Calculated properties

SnSi2Ge3 (space group Cc), (001) biaxial strain, ε = +1.5% by PET-MAD-S 1.6 (machine-learned potential) → cell volume per atom 24.1 Å^3/atom
TaVN2 (space group P4/mmm) by PBEsol (remark: not the ground state; doubtful) → cell volume per atom 9.7 Å^3/atom
ordered PbSe0.2Te0.8 (space group I4/mmm) by MACE-MPA-0 (machine-learned potential) → cell volume per atom 34.4 Å^3/atom
Pd3Cd7 (space group Im-3m) by r2SCAN → cell volume per atom 21.0 Å^3/atom
ZrMoS4 (space group P-6m2), -1.6% uniaxial strain along [0001] by GFN1-xTB (tight binding) (remark: doubtful: it relaxed to a cell whose proportions differ from the given one's by over 8%) → cell volume per atom 19.2 Å^3/atom
Sr2HfSnO6 (space group Fm-3m) by r2SCAN → cell volume per atom 13.7 Å^3/atom
AlN by MEAM (force field) → cell volume per atom 10.4 Å^3/atom; vs experimental value: volume = 10.43 Å³/atom (diffraction)
Ti2W2Co5Ni (space group P4/mmm) by SevenNet-0 (machine-learned potential) → cell volume per atom 12.7 Å^3/atom
WC (space group P63mc), +3.6% biaxial strain in the (0001) plane by LDA → cell volume per atom 12.1 Å^3/atom; vs experimental value: unstrained WC (P-6m2): volume = 10.38 Å³/atom (diffraction)
SnGe2Te3 (space group P-3m1), (0001) biaxial strain, ε = -1% by PET-OMat-S (machine-learned potential) → cell volume per atom 28.6 Å^3/atom
A15 Mo3Ir, (110) biaxial strain, ε = +1.5% by PET-OMat-S (machine-learned potential) → cell volume per atom 15.7 Å^3/atom
Ge5Si (space group Imm2), (001) biaxial strain, ε = +0.5% by PBEsol → cell volume per atom 22.6 Å^3/atom
ordered SnS0.6Se1.4 (space group P3m1), (0001) biaxial strain, ε = -1.5% by SevenNet-0+D3(BJ) (machine-learned potential) → cell volume per atom 23.6 Å^3/atom
rutile-type TeO2 by PBE → cell volume per atom 15.4 Å^3/atom; vs experimental value: volume = 14.50 Å³/atom (diffraction)
CoNiSi4 (space group R-3m), [11-20] axis strained uniaxially by +2% by PBEsol → cell volume per atom 12.8 Å^3/atom
tetragonal PbTiO3 (space group P4mm) by AM05 (remark: doubtful: it relaxed to a cell whose proportions differ from the given one's by over 8%) → cell volume per atom 13.3 Å^3/atom; vs experimental value: volume = 12.62 Å³/atom (298 K, diffraction)
Hf6VSiC4 (space group P-6m2) by PET-OMat-S (machine-learned potential) → cell volume per atom 14.8 Å^3/atom
In6As5Sb (space group Cm) by WC → cell volume per atom 29.6 Å^3/atom
Pb2SnTiO6 (space group Pmm2) by LDA → cell volume per atom 12.8 Å^3/atom
KBa2Nb3O9 (space group P-3m1) by WC → cell volume per atom 13.4 Å^3/atom
BiAsSe2Te (space group R3m) by LDA → cell volume per atom 25.7 Å^3/atom
Cu2CrP2O8 (space group P-1) by PBE+U → cell volume per atom 12.3 Å^3/atom
PbSi2N4 (space group Pm) by PET-MAD-S 1.6 (machine-learned potential) → cell volume per atom 12.3 Å^3/atom
SnF2 (space group Fm-3m) by PBE → cell volume per atom 17.3 Å^3/atom; vs experimental value: SnF2 (P212121): volume = 18.11 Å³/atom (diffraction)